Rh7Bi4S4 (C2/m): theory against experiment

Debye temperature: experiment: 196 K (monoclinic, single crystal, calorimetric, low-temperature specific heat) | calculated: r2SCAN 229 K